DFT results

Within r²SCAN, the gallium aluminum nitride GaAl3N4 (space group P3m1) (uniaxially strained by +0.8% along [0001]) is found to have a calculated band gap of 3.8 eV. As measured, Al0.75Ga0.25N (alloy, wurtzite, P63mc) has a band gap of 5.25 eV (film, 300 K, deep-UV photoluminescence).
Within GGA-PBE, pyrophanite (manganese(II) titanate) (space group R-3) is found to have a calculated band gap of 1.3 eV.
Within r²SCAN, Cd2HfSiN4 (space group Pc) is found to have a calculated band gap of 1.7 eV.
B2NP (space group P3m1) (uniaxially strained by +1% along [1-100]) was studied in GW (G₀W₀@PBE), where its calculated band gap equals 1.1 eV.
In4P3As (space group Cm) ((001) biaxial strain, ε_∥ = +1.5%, ε_⊥ = 0) was studied in PBEsol+D3 (remark: doubtful: the gap is so narrow that the bands may be crossed or inverted), where its calculated band gap equals 0.1 eV.
Ga2Al2P3As (space group Pm) (+3.6% biaxial strain in the (100) plane) was studied in LDA, where its calculated band gap equals 0.7 eV.
Within r2SCAN+D3(BJ), InB2N2Sb (space group P3m1) (at 3 GPa) is found to have a calculated band gap of 0.0 eV.
Within GGA-PBE, lithium nickelate (LiNiO2) (space group C2/m) is found to have a calculated band gap of 0.0 eV. Experimentally, LiNiO2 (R-3m) has a band gap of 0.4 eV (powder).